ordered In<sub>0.5</sub>Al<sub>0.5</sub>N (Pmc2<sub>1</sub>) / r2SCAN0 / calculated band gap: 3.56 eV [experiment: In0.5Al0.5N (alloy, wurtzite, P63mc): optical gap 2.56 eV (film, sputtered on sapphire, degenerate n-type 10^20-10^21 cm-3, Burstein-Moss shifted)]
TaW<sub>3</sub> (Pm-3n), +2% biaxial strain in the (110) plane / DFT (PBEsol) / V/N: 16.8 Å^3/atom
cotunnite lead fluoride / HSE06@PBE / calculated minimum direct band gap: 5.842 eV [experiment: PbF2 (CaF2 type, Fm-3m): band gap 5.0 eV (approximate)]
HfWO<sub>5</sub> (I4mm) / DFT (PBE) / electron effective mass: 0.46 m₀
In<sub>2</sub>GaN<sub>3</sub> (Cm), -1.2% uniaxial strain along [001] / PET-MAD-S 1.6+D3(BJ) (machine-learned potential) / strain energy per atom: 1.053 meV/atom / uniaxial stress (tension positive): -2.001 GPa
SnCdO2 (Aem2) / rev-vdW-DF2 / E<sub>form</sub>: -1.19 eV/atom
ordered Sn<sub>0.5</sub>Ge<sub>0.25</sub>Si<sub>0.25</sub> (C222) / DFT-LDA / mean density of states in a window of roughly ±0.2 eV centred on E<sub>F</sub>: 0.421 states/eV per atom / average Fermi velocity: 10.98 10⁵ m/s
diamond (carbon) / HSEsol / calculated band gap: 5.25 eV [experiment: band gap 5.4 eV (diamond, 298 K)]
ordered Hf<sub>0.25</sub>Zr<sub>0.75</sub>Se<sub>2</sub> (C2/m) / WC (remark: doubtful: it includes the strain energy of another functional's geometry) / E<sub>form</sub>: -1.33 eV/atom
BaAlGe (P-6m2) / DFT (PBEsol) / Debye characteristic temperature from elastic data: 299.7 K
LiAsO<sub>3</sub> (lithium metaarsenate) (R-3c) / MACE-MPA-0 (machine-learned potential) / V/N: 11.7 Å^3/atom [experiment: LiAsO3 (R-3): volume 9.48 Å³/atom (diffraction)]
Mn2SeTe (P-6m2), +1.6% biaxial strain in the (0001) plane / PET-OMat-S (machine-learned potential) / strain energy per atom: 2.111 meV/atom / average in-plane stress (σ<sub>xx</sub> + σ<sub>yy</sub>)/2 (tensile > 0): 0.848 GPa
Pt<sub>6</sub>TiSi<sub>2</sub> (P-6), -3% biaxial strain in the (0001) plane, other dimensions held / r2SCAN meta-GGA / average nearest-neighbor distance: 2.442 Å / shortest Ti–X distance (X in the first shell): 2.430 Å / longest Ti bond length in the first coordination shell: 2.680 Å
WTiO<sub>4</sub> (Imm2) / DFT (PBEsol) / longest W bond length in the first coordination shell: 1.999 Å
Ta<sub>2</sub>O<sub>5</sub> (tantalum pentoxide) (Pbam), +1.2% biaxial strain in the (010) plane / DFT-LDA / length of lattice vector a: 5.706 Å / length of lattice vector b: 11.62 Å / lattice constant c: 3.576 Å / mass per unit volume: 6.192 g/cm3 / average nearest-neighbor distance: 1.857 Å / shortest Ta–X distance (X in the first shell): 1.815 Å [experiment: unstrained Ta2O5 (rhombic): density 8.2 g/cm³]
phosgenite-type Pb<sub>2</sub>CO<sub>3</sub>Br<sub>2</sub> / LAK / reciprocal of the direction-averaged inverse hole effective mass: 0.910 m₀
ordered Ga<sub>0.5</sub>Al<sub>1.5</sub>O<sub>3</sub> (Cm), +2% uniaxial strain along [100] / WC / reciprocal of the direction-averaged inverse hole effective mass: 4.359 m₀
ordered Mo<sub>0.5</sub>W<sub>0.5</sub>O<sub>3</sub> (Amm2), +1.6% biaxial strain in the (001) plane, other dimensions held / DFT (PBEsol) (remark: doubtful) / reciprocal of the direction-averaged inverse hole effective mass: 1.682 m₀
Cu<sub>2</sub>ZrP<sub>2</sub> (P-3m1), +2.4% uniaxial strain along [0001], other dimensions held / DFT (PBE) / mean density of states in a window of roughly ±0.2 eV centred on E<sub>F</sub>: 0.153 states/eV per atom
SnAl2 (Immm) / PET-MAD-S 1.6 (machine-learned potential) / min. optical phonon freq. at Γ (imag. as negative): 75.00 cm^-1
SnPbSeTe (P4/mmm), +3% uniaxial strain along [001] / DFT (PBEsol) / strain energy per atom: 9.702 meV/atom / uniaxial stress (tension positive): 3.278 GPa
InB2N3, sheet, +0.75% uniaxial strain in its plane, at right angles to a shortest lattice vector / DFT (PBE) / calculated band gap: 3.16 eV
PbSn<sub>4</sub>Te<sub>5</sub> (I4/mmm) / optB88-vdW / V/N: 34.8 Å^3/atom
CoNiTi<sub>2</sub>O<sub>6</sub> (R3), +3.6% uniaxial strain along [0001] / rigid-ion Morse (force field) (remark: not the ground state) / strain energy per atom: 9.861 meV/atom / uniaxial stress (tension positive): 8.246 GPa
W<sub>2</sub>TiGeSi<sub>5</sub> (I4mm) / PET-MAD-S 1.6 (machine-learned potential) / VRH shear modulus G: 141.4 GPa / Hill Young's modulus E<sub>H</sub>: 331.9 GPa / elastic constant C<sub>11</sub>: 294.0 GPa / elastic constant C<sub>12</sub>: 127.8 GPa / elastic constant C<sub>13</sub>: 77.11 GPa / elastic constant C<sub>33</sub>: 372.9 GPa
SnHfO<sub>2</sub>S (P4/mmm), at 4 GPa / DFT (PBEsol) / electron effective mass: 0.11 m₀
Na<sub>2</sub>PbO<sub>2</sub> (sodium plumbite) (C2/c) / r2SCAN meta-GGA (remark: doubtful) / reciprocal of the direction-averaged inverse hole effective mass: 5.501 m₀
2H-WSSe, +1% biaxial strain in the (0001) plane / DFT-LDA / reciprocal of the direction-averaged inverse hole effective mass: 0.555 m₀
MgZnSiGeO6 (R3), +1.5% biaxial strain in the (0001) plane / DFT (PBE) / length of lattice vector a: 4.983 Å / lattice constant c: 13.80 Å / mass per unit volume: 4.808 g/cm3 / average nearest-neighbor distance: 1.878 Å / shortest Ge–X distance (X in the first shell): 1.895 Å / longest Ge bond length in the first coordination shell: 1.987 Å
rhombohedral bismuth selenide / PBE+D3(BJ) / calculated band gap: 0.15 eV [experiment: band gap 0.28 eV (tetradymite type)]
BaTiO<sub>2</sub>S (P4/mmm), on the lattice of PbTiO2S / GW (G0W0 from PBEsol) / calculated band gap: 1.70 eV
Zr<sub>2</sub>CN (P4/mmm) / DFT-LDA / mean density of states in a window of roughly ±0.4 eV centred on E<sub>F</sub>: 0.248 states/eV per atom